First-principles data

SevenNet-l3i5 (machine-learned potential) run on SnSi₂Ge₃ in P3m1, -0.5% [0001] uniaxial strain finished: average volume per atom = 24.1 Å³/atom
MACE-MPA-0 (machine-learned potential) run on InGaO₃ in R3c, +1% biaxial strain parallel to (101̄0) finished: average volume per atom = 11.6 Å³/atom; vs experiment: unstrained InGaO3 (P63/mmc): volume 11.42 Å³/atom (diffraction)
DFT-LDA run on ordered GaAs₀.₇₅Sb₀.₂₅ in R3m, -2.4% biaxial strain parallel to (0001) finished: average volume per atom = 23.0 Å³/atom
GFN1-xTB (tight binding) run on 2H-Si₀.₅Ge₀.₅ finished: average volume per atom = 23.2 Å³/atom
MACE-MPA-0 (machine-learned potential) run on ordered PtGe₀.₅Si₀.₅ in Pmc2₁ finished: average volume per atom = 16.0 Å³/atom
SevenNet-0 (machine-learned potential) run on α-quartz SiO2 in P3221 finished: average volume per atom = 13.4 Å³/atom; vs experiment: volume 12.58 Å³/atom (diffraction)
MACE-MPA-0 (machine-learned potential) run on SnZn3Te4 in P4/mmm finished: average volume per atom = 26.4 Å³/atom
GGA-PBEsol run on Ti₃MoAl₈ in Imm2, +3% biaxial strain parallel to (001) finished: average volume per atom = 15.9 Å³/atom